Simulation summary

* rock-salt CaO, under 4 GPa pressure: rigid-ion Morse (force field) V/N 13.2 Å^3/atom; vs observed: CaO (Fm-3m) at ambient pressure: volume = 13.97 Å³/atom (293 K, diffraction)
* tetragonal SnGeSi6 in P-42m, no. 111, biaxially strained by -2.4% in the (001) plane: GFN1-xTB (tight binding) V/N 22.7 Å^3/atom
* Ti2SSeTe2 in P3m1, -3.6% biaxial strain in the (0001) plane: rVV10 V/N 23.5 Å^3/atom
* HfAg5 in P4/mmm: DFT-HSE06 V/N 18.4 Å^3/atom
* rhombohedral HfZrSiP in R3m, no. 160: DFT-PBEsol V/N 18.4 Å^3/atom
* B1 InN: DFT-PBEsol V/N 12.6 Å^3/atom; vs observed: InN (P63mc): volume = 15.39 Å³/atom (diffraction)
* InBNAs in R3m: DFT-r2SCAN V/N 14.9 Å^3/atom
* trigonal Be3PbS3Se in P3m1, no. 156: DFT-r2SCAN V/N 18.9 Å^3/atom
* rhombohedral Mg3ZnSTe3 in R3m, no. 160: r²SCAN+D3(BJ)-ATM V/N 29.1 Å^3/atom
* rhombohedral Ga3AlPAs3 in R3m, no. 160, biaxially strained by -2.4% in the (11-20) plane: PET-OMAD-S (machine-learned potential) V/N 21.4 Å^3/atom
* B19 TiAu in Pmma, +0.5% biaxial strain in the (001) plane: MS-PBEl V/N 16.8 Å^3/atom; vs observed: unstrained TiAu (Pm-3m): volume = 17.23 Å³/atom (diffraction)
* PdAu4Sn in C2/m, +2.25% biaxial strain in the (010) plane: BEEF-vdW V/N 19.2 Å^3/atom
* trigonal Y3PS2 in P-3m1, no. 164: DFT-HSE06 V/N 21.5 Å^3/atom
* orthorhombic MnCoRuSn in Pmmm, no. 47: DFT-HSE06 (remark: doubtful) V/N 15.0 Å^3/atom
* tetragonal Sr2CaInN in P4/mmm, no. 123: MACE-MPA-0 (machine-learned potential) V/N 28.6 Å^3/atom
* YAg in Pm-3m: r²SCAN+D3(BJ) V/N 23.3 Å^3/atom; vs observed: volume = 23.52 Å³/atom (diffraction)